Simulation summary

[DFT (PBE)] CrB-type calcium monosilicide (Cmcm, no. 63), (0 0 1) surface plane, d_slab = 11.7 Å (remark: doubtful): density of states within about 0.2 eV of the Fermi energy = 0.225 states/eV per atom
[DFT (PBE)] germanium telluride, slab model of the (11-20) surface, ≈8-Å-thick layer: calculated E_g^dir = 0.829 eV
[DFT (r2SCAN)] Ba5BiGaO2Sr (Pmm2, no. 25): calculated density = 5.721 g/cm^3, average nearest-neighbor distance ⟨d_NN⟩ = 2.899 Å, cell parameter a = 5.329 Å, cell parameter along the b axis = 5.432 Å, cell parameter along the c axis = 10.88 Å, mean Ba–neighbor distance (2 nearest neighbors) = 2.713 Å
[DFT (PBEsol)] nitratine (NaNO3) (R-3c), Cl substituting for O, 16.7% Cl (remark: doubtful): net spin magnetisation per cell = 0.143 μB, maximum local spin moment = 0.037 μB
[DFT (r2SCAN)] Ga4NP3 (P-4m2, no. 115), neutral interstitial P (P_i), 32-site supercell: net spin magnetisation per cell = 1 μB, maximum local spin moment = 0.101 μB
[DFT (LDA)] Au4BiPb (I-4m2, no. 119), In dopant on a Bi site (InBi), 1-in-4 doping, with -0.8% equibiaxial strain parallel to (001) (remark: doubtful: it includes the strain energy of another functional's geometry): ΔE_sub = 0.10 eV
[DFT (PBEsol)] silver: volume = 16.6 Å³/atom; vs expt.: volume = 17.05 Å³/atom (293 K, diffraction)
[SevenNet-0 (machine-learned potential)] K4NaCuSb2 (R-3m): C11 = 27.47 GPa, C12 = 15.99 GPa, C13 = 7.49 GPa, C33 = 35.35 GPa, C44 = 2.61 GPa, largest normal-mode wavenumber at the simulation cell's Brillouin-zone center = 244.8 cm^-1